Simulation summary

SevenNet-0 (machine-learned potential) predicts that Mg₁₁YCu (No. 12) has a modulus of rigidity (Hill average) of 13.73 GPa, a polycrystalline Young's modulus (Hill) of 36.97 GPa and a Poisson's ratio (Hill) of 0.346.

PET-OMAD-S (machine-learned potential) predicts that BaAg₅Zn₂ (No. 71) has a modulus of rigidity (Hill average) of 19.22 GPa, a polycrystalline Young's modulus (Hill) of 52.48 GPa, a Poisson's ratio (Hill) of 0.365, a longitudinal wave speed cL in a polycrystal of 3.304 km s⁻¹, a polycrystalline shear wave velocity of 1.521 km s⁻¹ and a ΘD (elastic) of 187.4 K.

MACE-MPA-0 (machine-learned potential) predicts that VIn3O6 (R3) has a modulus of rigidity (Hill average) of 60.53 GPa, a polycrystalline Young's modulus (Hill) of 161.3 GPa, a maximum zone-centre vibrational frequency of the computational cell of 591.7 cm⁻¹, a mixing energy relative to In₂O₃ and V₂O₃ in the R3̄c structure of 31.80 meV/atom, a Poisson's ratio (Hill) of 0.332 and a longitudinal wave speed cL in a polycrystal of 6.069 km s⁻¹.

PET-OMat-S (machine-learned potential) gives ZnIn2Se4 (P-42m) a modulus of rigidity (Hill average) of 18.17 GPa, a polycrystalline Young's modulus (Hill) of 46.28 GPa, an elastic stiffness c11 of 48.76 GPa, an elastic stiffness c12 of 26.43 GPa, an elastic stiffness c13 of 27.32 GPa and an elastic stiffness c33 of 47.07 GPa.

HSE gives spinel MgGa₂O₄ (No. 227) a modulus of rigidity (Hill average) of 86.01 GPa, a polycrystalline Young's modulus (Hill) of 224.0 GPa, an elastic stiffness c11 of 255.9 GPa, an elastic stiffness c12 of 154.8 GPa, an elastic stiffness c44 of 122.8 GPa and a Poisson's ratio (Hill) of 0.302. Measurements on it find a C11 of 280.2 GPa (spinel, single crystal, 295 K, resonant ultrasound spectroscopy), a C12 of 148 GPa (spinel, single crystal, 295 K, resonant ultrasound spectroscopy) and a C44 of 129.9 GPa (spinel, single crystal, 295 K, resonant ultrasound spectroscopy).

EAM (force field) gives Fe₄NiPt₃ (No. 139) a modulus of rigidity (Hill average) of 49.47 GPa, a polycrystalline Young's modulus (Hill) of 136.4 GPa, a maximum zone-centre vibrational frequency of the computational cell of 248.2 cm⁻¹, a mixing energy relative to FePt and FeNi in the P4/mmm structure of -5.269 meV/atom, a Poisson's ratio (Hill) of 0.379 and a longitudinal wave speed cL in a polycrystal of 4.160 km s⁻¹.

PET-OMat-S (machine-learned potential) predicts that SrPdIn3Ga (Cm) has a modulus of rigidity (Hill average) of 22.32 GPa, a polycrystalline Young's modulus (Hill) of 58.22 GPa, a maximum zone-centre vibrational frequency of the computational cell of 180.6 cm⁻¹, a mixing energy relative to SrPdIn₄ and SrPdGa₄ in the Cmcm structure of 5.457 meV/atom, a Poisson's ratio (Hill) of 0.304 and a longitudinal wave speed cL in a polycrystal of 3.379 km s⁻¹.

MACE-MPA-0 (machine-learned potential) predicts that Mg2ZnCd3SeSTe4 (Cm) has a modulus of rigidity (Hill average) of 14.35 GPa, a polycrystalline Young's modulus (Hill) of 38.42 GPa, a maximum zone-centre vibrational frequency of the computational cell of 288.2 cm⁻¹, a mixing energy relative to Mg₃Cd₃SeSTe₄ and Zn₃Cd₃SeSTe₄ in the Cm structure of -1.520 meV/atom, a Poisson's ratio (Hill) of 0.339 and a longitudinal wave speed cL in a polycrystal of 3.552 km s⁻¹.

GGA-PBEsol predicts that InGa4As4Sb (Imm2) has a modulus of rigidity (Hill average) of 35.43 GPa, a polycrystalline Young's modulus (Hill) of 89.18 GPa, a Poisson's ratio (Hill) of 0.259, a HV (empirical estimate) of 5.350 GPa, a longitudinal wave speed cL in a polycrystal of 4.471 km s⁻¹ and a polycrystalline shear wave velocity of 2.552 km s⁻¹.

EAM (force field) gives Ag₃Cu₄ (No. 139) a modulus of rigidity (Hill average) of 35.23 GPa, a polycrystalline Young's modulus (Hill) of 96.78 GPa, an elastic stiffness c11 of 194.9 GPa, an elastic stiffness c12 of 85.24 GPa, an elastic stiffness c13 of 120.2 GPa and an elastic stiffness c33 of 127.0 GPa.

GGA-PBEsol predicts that TiSi₂C₃ (No. 44) has a modulus of rigidity (Hill average) of 83.55 GPa, a polycrystalline Young's modulus (Hill) of 220.0 GPa, a Poisson's ratio (Hill) of 0.316, a longitudinal wave speed cL in a polycrystal of 9.472 km s⁻¹ and a polycrystalline shear wave velocity of 4.909 km s⁻¹.

PET-OMat-S (machine-learned potential) gives Ir₂NiO₆ (No. 136) a modulus of rigidity (Hill average) of 93.83 GPa, a polycrystalline Young's modulus (Hill) of 246.2 GPa, an elastic stiffness c11 of 264.2 GPa, an elastic stiffness c12 of 189.1 GPa, an elastic stiffness c13 of 160.3 GPa and an elastic stiffness c33 of 454.1 GPa.

HSE predicts that RbAgHgSe₂ (No. 119) has a modulus of rigidity (Hill average) of 9.58 GPa, a polycrystalline Young's modulus (Hill) of 25.36 GPa, an elastic stiffness c11 of 56.48 GPa, an elastic stiffness c12 of 8.98 GPa, an elastic stiffness c13 of 13.38 GPa and an elastic stiffness c33 of 34.85 GPa.

MACE-MPA-0 (machine-learned potential) predicts that PdNi₅Te₈ (No. 216) has a modulus of rigidity (Hill average) of 25.61 GPa, a polycrystalline Young's modulus (Hill) of 68.93 GPa, an elastic stiffness c11 of 103.7 GPa, an elastic stiffness c12 of 59.96 GPa, an elastic stiffness c44 of 28.46 GPa and a maximum zone-centre vibrational frequency of the computational cell of 213.6 cm⁻¹.

GGA-PBEsol predicts that MgHg2S3 (Cm) has a modulus of rigidity (Hill average) of 16.15 GPa, a polycrystalline Young's modulus (Hill) of 44.40 GPa, a Poisson's ratio (Hill) of 0.375, a longitudinal wave speed cL in a polycrystal of 3.687 km s⁻¹, a polycrystalline shear wave velocity of 1.651 km s⁻¹ and a ΘD (elastic) of 191.3 K.

HSE gives Ti₂Au₂AlTl (No. 115) a modulus of rigidity (Hill average) of 49.72 GPa, a polycrystalline Young's modulus (Hill) of 131.6 GPa, a mixing energy relative to TiAuAl and TiAuTl in the F4̄3m structure of -2.949 meV/atom, a Poisson's ratio (Hill) of 0.324, a longitudinal wave speed cL in a polycrystal of 4.347 km s⁻¹ and a polycrystalline shear wave velocity of 2.220 km s⁻¹.

PET-OMat-S (machine-learned potential) gives AgAuCuSn (No. 156) a modulus of rigidity (Hill average) of 10.63 GPa, a polycrystalline Young's modulus (Hill) of 30.53 GPa, an elastic stiffness c11 of 84.67 GPa, an elastic stiffness c12 of 80.97 GPa, an elastic stiffness c13 of 63.94 GPa and an elastic stiffness c33 of 141.2 GPa.

rVV10 predicts that HfPt₄S₄Se₆ (No. 8) has a modulus of rigidity (Hill average) of 22.44 GPa, a polycrystalline Young's modulus (Hill) of 57.28 GPa and a Poisson's ratio (Hill) of 0.276.

HSE gives ordered In₀.₂₅Al₀.₂₅Ga₀.₅P₀.₇₅As₀.₂₅ (No. 6) a modulus of rigidity (Hill average) of 46.30 GPa, a polycrystalline Young's modulus (Hill) of 116.3 GPa, a mixing energy relative to InGa₃P₃As and InAl₃P₃As in the Pm structure of -1.071 meV/atom, a Poisson's ratio (Hill) of 0.256, a HV (empirical estimate) of 6.991 GPa and a longitudinal wave speed cL in a polycrystal of 5.800 km s⁻¹.

GGA-PBEsol predicts that In3AlP2SbAs (Cm) has a modulus of rigidity (Hill average) of 29.06 GPa, a polycrystalline Young's modulus (Hill) of 75.09 GPa, a maximum zone-centre vibrational frequency of the computational cell of 372.5 cm⁻¹, a mixing energy relative to In₃AlP₂As₂ and In₃AlP₂Sb₂ in the Cmm2 structure of 8.582 meV/atom, a Poisson's ratio (Hill) of 0.292 and a HV (empirical estimate) of 4.388 GPa.

SevenNet-0 (machine-learned potential) predicts that Ti₂Nb₂NiCu₃ (No. 25) has a modulus of rigidity (Hill average) of 31.87 GPa, a polycrystalline Young's modulus (Hill) of 90.12 GPa, a maximum zone-centre vibrational frequency of the computational cell of 253.5 cm⁻¹, a Poisson's ratio (Hill) of 0.414, a longitudinal wave speed cL in a polycrystal of 5.343 km s⁻¹ and a polycrystalline shear wave velocity of 2.049 km s⁻¹.

r²SCAN gives cubic Mg₂Ge a modulus of rigidity (Hill average) of 50.13 GPa, a polycrystalline Young's modulus (Hill) of 116.2 GPa, an elastic stiffness c11 of 125.7 GPa, an elastic stiffness c12 of 22.36 GPa, an elastic stiffness c44 of 49.13 GPa and a Poisson's ratio (Hill) of 0.159. Experiment gives Mg2Ge (Fm-3m) a shear modulus of 46.8 GPa (Voigt average from measured stiffnesses), a C11 of 118 GPa (single crystal, 298 K, adiabatic), a C12 of 23 GPa (sound velocities) and a C44 of 46.5 GPa (sound velocities).

r²SCAN gives Mg6STe3Se2 (C2/m) a modulus of rigidity (Hill average) of 36.71 GPa, a polycrystalline Young's modulus (Hill) of 90.54 GPa, a mixing energy relative to Mg₆SSe₅ and Mg₆STe₅ in the C2/m structure of 20.97 meV/atom, a Poisson's ratio (Hill) of 0.233, a longitudinal wave speed cL in a polycrystal of 4.930 km s⁻¹ and a polycrystalline shear wave velocity of 2.908 km s⁻¹.

PET-MAD-S 1.6 (machine-learned potential) predicts that ordered Sc₈Se₀.₅S₀.₅ (No. 189) has a modulus of rigidity (Hill average) of 43.08 GPa, a polycrystalline Young's modulus (Hill) of 104.5 GPa, an elastic stiffness c11 of 107.4 GPa, an elastic stiffness c12 of 35.34 GPa, an elastic stiffness c13 of 35.00 GPa and an elastic stiffness c33 of 120.1 GPa.

PET-OMat-S (machine-learned potential) gives Cr₃Co₅ (No. 65) a modulus of rigidity (Hill average) of 130.2 GPa, a polycrystalline Young's modulus (Hill) of 325.1 GPa, a Poisson's ratio (Hill) of 0.249, a longitudinal wave speed cL in a polycrystal of 6.666 km s⁻¹, a polycrystalline shear wave velocity of 3.854 km s⁻¹ and a ΘD (elastic) of 578.5 K.

r²SCAN predicts that ZnAl₂SeTe₃ (No. 1) has a modulus of rigidity (Hill average) of 22.91 GPa, a polycrystalline Young's modulus (Hill) of 56.97 GPa, a Poisson's ratio (Hill) of 0.243, a longitudinal wave speed cL in a polycrystal of 3.784 km s⁻¹, a polycrystalline shear wave velocity of 2.203 km s⁻¹ and a ΘD (elastic) of 236.3 K.

SevenNet-0 (machine-learned potential) gives CoCuIn₃ (No. 156) a modulus of rigidity (Hill average) of 19.69 GPa, a polycrystalline Young's modulus (Hill) of 55.17 GPa, an elastic stiffness c11 of 112.3 GPa, an elastic stiffness c12 of 83.33 GPa, an elastic stiffness c13 of 74.05 GPa and an elastic stiffness c33 of 149.8 GPa.

r²SCAN+D3(BJ) predicts that SbH₄Br (No. 129) has a modulus of rigidity (Hill average) of 10.11 GPa, a polycrystalline Young's modulus (Hill) of 25.96 GPa, an elastic stiffness c11 of 32.58 GPa, an elastic stiffness c12 of 9.54 GPa, an elastic stiffness c13 of 16.41 GPa and an elastic stiffness c33 of 31.24 GPa.

rVV10 gives NiTa2F12 (P-1) a modulus of rigidity (Hill average) of 16.35 GPa, a polycrystalline Young's modulus (Hill) of 39.50 GPa, a largest on-site spin moment of 1.719 μ_B and a Poisson's ratio (Hill) of 0.208.

MACE-MPA-0 (machine-learned potential) gives Ti3Ir2NiGaSi2 (Amm2) a modulus of rigidity (Hill average) of 68.58 GPa, a polycrystalline Young's modulus (Hill) of 180.1 GPa, a maximum zone-centre vibrational frequency of the computational cell of 297.0 cm⁻¹, a mixing energy relative to Ti₃Ir₂NiGa₃ and Ti₃Ir₂NiSi₃ in the P6̄2m structure of 1.971 meV/atom, a Poisson's ratio (Hill) of 0.313 and a longitudinal wave speed cL in a polycrystal of 5.212 km s⁻¹.

MACE-MPA-0 (machine-learned potential) predicts that YAu₂Al₂ (No. 139) has a modulus of rigidity (Hill average) of 22.70 GPa, a polycrystalline Young's modulus (Hill) of 63.15 GPa, an elastic stiffness c11 of 102.8 GPa, an elastic stiffness c12 of 85.17 GPa, an elastic stiffness c13 of 91.42 GPa and an elastic stiffness c33 of 151.1 GPa.

SevenNet-l3i5 (machine-learned potential) predicts that Zn3Cd5S8 (Pm) has a modulus of rigidity (Hill average) of 18.68 GPa, a polycrystalline Young's modulus (Hill) of 50.71 GPa, a maximum zone-centre vibrational frequency of the computational cell of 297.7 cm⁻¹, a mixing energy relative to CdS and ZnS in the R3m structure of 13.70 meV/atom, a Poisson's ratio (Hill) of 0.357 and a longitudinal wave speed cL in a polycrystal of 4.359 km s⁻¹.